{"formula": "Nb4N5", "sg": "I4/m", "case": "+0.8% biaxial strain in the (001) plane", "xc": "DFT (r2SCAN)", "density of states within about 0.2 eV of the Fermi energy [states/eV per atom]": 0.218, "elastic strain energy [meV atom⁻¹]": 2.636, "⟨σ∥⟩ (tension positive) [GPa]": 4.495}
{"formula": "SrCaF₄", "sg": "P4/nmm", "case": "2/2 superlattice", "measured": "SrCaF4 (alloy, Fm-3m): thermal conductivity 3.38 W/(m K) (295 K)", "xc": "DFT (r2SCAN)", "average lattice thermal conductivity at 300 K [W/(m K)]": 5.205, "κL (⊥ c, 300 K) [W/(m K)]": 5.728, "lattice thermal conductivity κL along c at 300 K [W/(m K)]": 4.158, "κl,avg (300 K, no isotope scattering) [W/(m K)]": 5.214}
{"formula": "In₄Al₂AsSb₅", "sg": "P3m1", "case": "biaxially strained by +2% in the (0001) plane", "xc": "HISS", "theoretical VBM–CBM gap [eV]": 0.52}
{"formula": "MgZnCl₄", "sg": "I-4", "xc": "SOGGA11", "mean electronic dielectric constant ε∞": 2.414, "direction-averaged n(0)": 1.554, "double refraction (ne − no)": 0.011}
{"formula": "Se₂Br", "sg": "C2/m", "xc": "M06-SX", "theoretical Eg (direct) [eV]": 2.139}
{"formula": "Ba₂SrO₃", "sg": "P-3m1", "xc": "hybrid DFT (HSE06)", "theoretical Eg (direct) [eV]": 3.771}
{"formula": "Ba₄SiP", "sg": "P4/mmm", "xc": "MACE-MPA-0 (machine-learned potential)", "atomic volume [Å³/atom]": 39.6}
{"formula": "Sr₃CaS₃O", "sg": "P4/mmm", "xc": "DFT (PBEsol)", "electron effective mass [mₑ]": 0.42}